Crystal & Symmetry & System & Theory & Result & experimental value \\
\hline
InZnZr6 & Pm-3, cubic & - & DFT-HSE06 & average DOS within approximately ±0.2 eV of the Fermi level 0.405 states/eV per atom & - \\
Ag3Se4Ti & P-43m, cubic & - & DFT-r2SCAN & average DOS within approximately ±0.2 eV of the Fermi level 0.667 states/eV per atom & - \\
CSi2Sn5 & P3m1, trigonal & external pressure of 4 GPa & r2SCAN+SOC & average DOS within approximately ±0.2 eV of the Fermi level 0.182 states/eV per atom & - \\
Hg3MgNiRh & C2/m, monoclinic & - & optB88-vdW & average DOS within approximately ±0.2 eV of the Fermi level 0.446 states/eV per atom & - \\
CHf2NNb2 & Cmmm, orthorhombic & - & DFT-HSE06 & average DOS within approximately ±0.2 eV of the Fermi level 0.385 states/eV per atom & - \\
Cu2MgSc & Fm-3m, cubic & - & DFT-r2SCAN & average DOS within approximately ±0.2 eV of the Fermi level 0.617 states/eV per atom; ⟨vF⟩ 5.456 10⁵ m/s & - \\
Co3Mn & R-3m, rhombohedral & keeping the RuCo3 lattice & DFT-r2SCAN & average DOS within approximately ±0.2 eV of the Fermi level 0.625 states/eV per atom; ⟨vF⟩ 3.668 10⁵ m/s; DOS spin polarization near EF -53.44 %; maximum atom-resolved spin moment 3.602 μB & unstrained Co0.75Mn0.25 (alloy, Fm-3m): ordered moment = 0.6 μB (for Co, average moment) \\
Ag3Pt2 & R-3m, rhombohedral & - & DFT-PBEsol & average DOS within approximately ±0.2 eV of the Fermi level 0.371 states/eV per atom; shear modulus (VRH average) 58.28 GPa; Hill-averaged Young's modulus 157.9 GPa; single-crystal elastic constant C11 310.4 GPa; single-crystal elastic constant C12 134.5 GPa; single-crystal elastic constant C13 120.6 GPa & - \\
rhodium aluminide & Cmme, orthorhombic & - & WC & average DOS within approximately ±0.2 eV of the Fermi level 0.527 states/eV per atom & - \\
AuSn & R-3m, rhombohedral & - & DFT-HSE06 & average DOS within approximately ±0.2 eV of the Fermi level 0.373 states/eV per atom; ⟨vF⟩ 15.45 10⁵ m/s & - \\
GeMn2SiY & I4mm, tetragonal & - & DFT (LDA) & average DOS within approximately ±0.2 eV of the Fermi level 0.589 states/eV per atom; DOS spin polarization near EF -9.27 %; maximum atom-resolved spin moment 1.706 μB & - \\
ScSn & Cmcm, orthorhombic & - & DFT (LDA) & average DOS within approximately ±0.2 eV of the Fermi level 0.570 states/eV per atom; ⟨vF⟩ 4.337 10⁵ m/s & - \\